Calculated properties

Q: What does PBE+D3(BJ) give for MoSeTe (R3m) (+2.4% biaxial strain in the (0001) plane, other dimensions held) (remark: without LO-TO splitting)?
A: The top zone-centre optical mode is 311 cm⁻¹.

Task: estimate the DFT-PBEsol result for skutterudite IrSb3 (uniaxial strain ε = -2.4% along [111]) (remark: without LO-TO splitting).
Answer: top zone-centre optical mode 219 cm⁻¹

Q: What does optB88-vdW give for monoclinic BiTaBr8 (P2/m) (remark: without LO-TO splitting)?
A: The top zone-centre optical mode is 243 cm⁻¹.

Task: estimate the DFT-PBE result for cubic SiTi (Fm-3m) (remark: without LO-TO splitting).
Answer: top zone-centre optical mode 394 cm⁻¹

Task: estimate the PET-OMat-S+D3(BJ) (machine-learned potential) result for orthorhombic Rb2SnO2 (P212121) (remark: without LO-TO splitting).
Answer: top zone-centre optical mode 573 cm⁻¹

Task: estimate the PBE+D3(BJ) result for trigonal ordered WS1.5Se0.5 (P3m1) (at 1.5 gigapascals) (remark: without LO-TO splitting).
Answer: top zone-centre optical mode 435 cm⁻¹

Q: What does PET-OMAD-S (machine-learned potential) give for tetragonal HgBeS2 (P4/mmm) (remark: without LO-TO splitting)?
A: The top zone-centre optical mode is 351 cm⁻¹.

Task: estimate the rVV10 result for hexagonal LuPbAsI2 (P-6m2) (remark: without LO-TO splitting).
Answer: top zone-centre optical mode 231 cm⁻¹

Q: What does rev-vdW-DF2 give for hexagonal ZrN (P63/mmc) (uniaxial strain ε = +1% along [0001]) (remark: without LO-TO splitting)?
A: The top zone-centre optical mode is 616 cm⁻¹.

Q: What does PET-OMat-S (machine-learned potential) give for fluorite-type CoSi2 (Fm-3m) (uniaxial strain ε = +3% along [111]) (remark: without LO-TO splitting)?
A: The top zone-centre optical mode is 339 cm⁻¹.

Task: estimate the DFT (LDA) result for WC-type HfS (P-6m2) (remark: without LO-TO splitting).
Answer: top zone-centre optical mode 334 cm⁻¹

Task: estimate the DFT-PBEsol result for monoclinic Li2CdGeO4 (C2/m) (remark: without LO-TO splitting).
Answer: top zone-centre optical mode 587 cm⁻¹

Task: estimate the DFT (r2SCAN) result for a free-standing 2D crystal of TaMoSe4 (remark: without LO-TO splitting).
Answer: top zone-centre optical mode 310 cm⁻¹

Task: estimate the DFT-PBEsol result for BaSrZrTiO6 (F-43m) (at 5 GPa) (remark: without LO-TO splitting).
Answer: top zone-centre optical mode 839 cm⁻¹

Task: estimate the DFT-PBE result for rhombohedral ordered PbS0.5Se0.5 (R-3m) (at 3 gigapascals) (remark: without LO-TO splitting).
Answer: top zone-centre optical mode 195 cm⁻¹

Q: What does MACE-MPA-0 (machine-learned potential) give for monoclinic PbHg5S2Se4 (Cm) (remark: without LO-TO splitting)?
A: The top zone-centre optical mode is 221 cm⁻¹.

Task: estimate the EAM (force field) result for NiCu2Al (F-43m) (remark: without LO-TO splitting).
Answer: top zone-centre optical mode 278 cm⁻¹

Task: estimate the SevenNet-l3i5 (machine-learned potential) result for rhombohedral Li2Pd3SO8 (R-3m) (remark: without LO-TO splitting).
Answer: top zone-centre optical mode 644 cm⁻¹

Q: What does DFT (r2SCAN) give for Heusler MnRh2Ge (Fm-3m) (remark: without LO-TO splitting)?
A: The top zone-centre optical mode is 248 cm⁻¹.

Task: estimate the PET-OMAD-S (machine-learned potential) result for tetragonal In2CH2 (I-4m2) (remark: without LO-TO splitting).
Answer: top zone-centre optical mode 1322 cm⁻¹

Task: estimate the DFT-PBEsol result for ZrWTe8 (P422) (remark: without LO-TO splitting).
Answer: top zone-centre optical mode 208 cm⁻¹

Task: estimate the MACE-MPA-0 (machine-learned potential) result for Bi2LuAlO6 (P4/mmm) (remark: without LO-TO splitting).
Answer: top zone-centre optical mode 776 cm⁻¹

Task: estimate the DFT (r2SCAN) result for cubic YAu2Tl (Fm-3m) (remark: without LO-TO splitting).
Answer: top zone-centre optical mode 123 cm⁻¹

Q: What does DFT (r2SCAN) give for tetragonal TlInS2 (I4/mcm) (lattice fixed to that of TlInSe2) (remark: without LO-TO splitting)?
A: The top zone-centre optical mode is 322 cm⁻¹.

Task: estimate the PET-MAD-S 1.6 (machine-learned potential) result for trigonal Sc5BN6 (P3m1) (remark: without LO-TO splitting).
Answer: top zone-centre optical mode 1205 cm⁻¹

Q: What does DFT-PBEsol give for tetragonal LiBO2 (I-42d) (uniaxial strain ε = -1% along [001]) (remark: without LO-TO splitting)?
A: The top zone-centre optical mode is 959 cm⁻¹.

Q: What does DFT-PBEsol give for α-GeTe (R3m) (remark: without LO-TO splitting)?
A: The top zone-centre optical mode is 122 cm⁻¹.
Experimentally, it has a highest zone-centre phonon of 127 cm⁻¹ (rhombohedral ferroelectric, Raman scattering).

Q: What does DFT-PBE give for gray antimony (Sb) (remark: without LO-TO splitting)?
A: The top zone-centre optical mode is 145 cm⁻¹.
Experimentally, it has a highest zone-centre phonon of 150.8 cm⁻¹ (single crystal, 290 K, femtosecond pump-probe reflectivity).

Q: What does DFT-PBEsol give for NbSiC2 (P63mc) (at 20 GPa) (remark: without LO-TO splitting)?
A: The top zone-centre optical mode is 799 cm⁻¹.

Q: What does rev-vdW-DF2 give for trigonal SnOS (P3m1) (lattice fixed to that of PtOS) (remark: without LO-TO splitting)?
A: The top zone-centre optical mode is 427 cm⁻¹.

Q: What does GFN1-xTB (tight binding) give for orthorhombic InB6As7 (Fmm2) (remark: without LO-TO splitting)?
A: The top zone-centre optical mode is 850 cm⁻¹.

Task: estimate the DFT-PBE result for a free-standing 2D crystal of InTe (lattice fixed to that of InSe) (remark: without LO-TO splitting).
Answer: top zone-centre optical mode 214 cm⁻¹